## ZnIn2SnO6 [R3], -1.2% axial strain in the [0001] direction
r2SCAN results
static dielectric constant: 13

## Li3PSSe3 [Cm]
r2SCAN results
remark: without LO-TO splitting
highest zone-center phonon: 512 cm-1

## ZrScRh10 [C2/m], -2.25% axial strain in the [100] direction
PET-OMAD-S (machine-learned potential) results
lowest optical phonon at the zone centre (negative if imaginary): 90.94 cm⁻¹

## BaSrLuBiO6 [F-43m]
SevenNet-l3i5+D3(BJ) (machine-learned potential) results
volume: 15 Å³/atom

## SrC2-I, (100) in-plane biaxial strain of +0.5%
PBEsol results
energy relative to the unstrained cell: 0.380 meV/atom
mean in-plane stress, positive in tension: 0.702 GPa

## ZnAlGaSe3Te [P1]
SCAN+rVV10 results
remark: doubtful: the cell isn't fully relaxed
formation energy: -0.7 eV/atom

## V5Pt3 [P-4m2]
PBEsol+DMFT results
calculated band gap: 0.0 eV

## PtPdGeSi [Pmn21]
r2SCAN results
density: 10.68 g/cm³
mean distance to the nearest neighbour: 2.448 Å
lattice constant a: 3.577 Å
lattice constant b: 5.739 Å
lattice constant c: 6.092 Å
mean distance from the Pd site to its 10 nearest neighbours: 2.714 Å

## Nb3B2 [P4/mbm]
r2SCAN results
formation energy: -0.7 eV/atom

## CoGe2 [I4/mcm]
PBEsol results
resistivity times mean free path, ρλ (along c): 16.27 10⁻¹⁶ Ω m²

## HgNO2 [P21/c]
rVV10 results
volume: 17 Å³/atom

## Kr [Pm-3n], at 6 GPa
optPBE-vdW results
lowest optical phonon at the zone centre (negative if imaginary): 44.20 cm⁻¹

## CaMo2O4 [I41/amd], +3.6% uniaxial strain along [100], other dimensions held
r²SCANh results
magnetic moment: 0.0 μB/atom

## Ti3MoCuNi [I4/mmm]
PET-OMat-S (machine-learned potential) results
highest zone-centre vibration of the computed cell: 281.5 cm⁻¹

## MgLaPd2Ge [I-4m2]
HSE06 results
remark: without LO-TO splitting
highest zone-center phonon: 275 cm-1

## NaMgAs [F-43m]
rSCAN results
volume: 23 Å³/atom
experimental value: NaMgAs (P4/nmm): volume 23.26 Å³/atom (diffraction)

## orthorhombic NiGe
AM05 results
density of states within about 0.2 eV of the Fermi level: 0.319 states/eV per atom

## zinc-blende GaSb [F-43m], shear strain of +2.25% between the [110] and [001] directions
HSE06 results
calculated band gap: 0.7 eV
experimental value: unstrained GaSb (sphalerite, F-43m): band gap 0.72 eV

## Si5C3 [R3m], -1% axial strain in the [0001] direction
HSE12s results
calculated band gap: 0.0 eV

## HgZn3S2Te2 [P3m1]
Stillinger-Weber (force field) results
bulk modulus: 85 GPa

## Fr2CuF5 [P4/mmm]
HSE06 results
volume: 23 Å³/atom

## 4H-SnS2, shear strain of +1.8% between the [0001] and [1-100] directions
LDA results
energy relative to the unstrained cell: 0.296 meV/atom
shear stress: 0.238 GPa

## PtAu4 [I4/m]
HSE06 results
remark: doubtful
density of states within about 0.4 eV of the Fermi level: 0.291 states/eV per atom

## Mg3Hf4Zr2 [P-1]
r²SCAN+SOC results
density of states within about 0.2 eV of the Fermi level: 0.516 states/eV per atom

## TaMo4 [I4/m]
AM05 results
density of states within about 0.2 eV of the Fermi level: 0.481 states/eV per atom

## YCo2P2 [I4/mmm]
HSE06 results
calculated band gap: 0.0 eV

## Cu2ScAlCl8 [C2]
PET-OMat-S (machine-learned potential) results
volume: 28 Å³/atom

## InAlSe3 [Cc]
HSE06 results
density: 4.498 g/cm³
mean distance to the nearest neighbour: 2.405 Å
lattice constant a: 6.910 Å
lattice constant b: 12.32 Å
lattice constant c: 6.802 Å
β of the conventional cell: 105.0 °

## Ag3NbSeTe3 [R3m]
PBEsol results
formation energy: -0.2 eV/atom

## PbOsF6 [R-3]
MACE-MPA-0 (machine-learned potential) results
lowest optical phonon at the zone centre (negative if imaginary): 74.17 cm⁻¹

## YHf2N3 [P-3m1], -2% axial strain in the [0001] direction
r2SCAN results
density of states within about 0.2 eV of the Fermi level: 0.241 states/eV per atom
energy relative to the unstrained cell: 5.994 meV/atom
uniaxial stress, positive in tension: -7.722 GPa

## NaCaLaF6 [P3], (0001) in-plane biaxial strain of -3%
r2SCAN results
remark: without LO-TO splitting
highest zone-center phonon: 423 cm-1